Crystal & Symmetry & Case & lab value & Functional & Result \\
\hline
hexagonal Pt6SiGe2 & #174 & - & - & DFT-PBEsol & E_f -0.47 eV/atom \\
rhombohedral ordered RuGe0.75Si0.25 & #146 & -1.5% equibiaxial strain in (0001) & - & DFT-PBEsol & energy relative to the unstrained structure 8.753 meV per atom; ⟨σ∥⟩ (tension positive) -6.545 GPa \\
rhombohedral SmYFe17 & #160 & - & - & DFT-PBE & cell volume per atom 13.6 A^3/atom \\
hexagonal ordered In0.5Ga0.5S0.5Se0.5 & #187 & +1% equibiaxial strain in (0001) & - & HSE06@PBE & computed min. direct gap 1.087 eV \\
InAs (indium arsenide) & - & at 3 GPa & InAs (F-43m) at ambient pressure: volume 27.79 Å³/atom (diffraction) & PET-MAD-S 1.6 (machine-learned potential) & cell volume per atom 27.1 A^3/atom \\
Ge7Si & R3 & +0.75% shear strain between [0001] and [1-100] & - & AM05 & computed band gap Eg 0.00 eV \\
Ru2GeSi & P21 & - & - & DFT-PBE & density 9.002 g/cc; avg. NN distance rNN 2.428 angstrom; length of lattice vector a 4.807 angstrom; b lattice parameter 4.817 angstrom; lattice parameter c 4.827 angstrom; ∠(a, c) of the conventional cell 91.06 degrees \\
monoclinic Ti2SiO6 & #5 & - & - & DFT-PBEsol & cell volume per atom 16.8 A^3/atom \\
orthorhombic ordered SrHf0.5Ti0.5O3 & #25 & [010] axis strained uniaxially by +2% & - & DFT-PBEsol & longest O–X distance (X = first-shell neighbor) 2.102 angstrom; strain averaged over the two transverse directions -0.482 % \\
germanium-IV & - & -3% equibiaxial strain in (111) & - & GFN1-xTB (tight binding) & DOS near EF (about ±0.2 eV) 0.211 states/eV per atom; energy relative to the unstrained structure 15.40 meV per atom; ⟨σ∥⟩ (tension positive) -3.622 GPa \\
Ga2PAs & P3m1 & - & - & DFT-PBE & elastic stiffness coefficient c33 154.7 GPa; elastic stiffness coefficient c44 36.70 GPa; Poisson's ratio (Hill) 0.230; Vickers hardness predicted by an empirical model 6.769 GPa; vL (polycrystal) 5.286 km s⁻¹; isotropic aggregate VS 3.128 km s⁻¹ \\
CsCl-type LaHg & #221 & - & volume 28.85 Å³/atom (diffraction) & DFT (LDA) & cell volume per atom 27.7 A^3/atom \\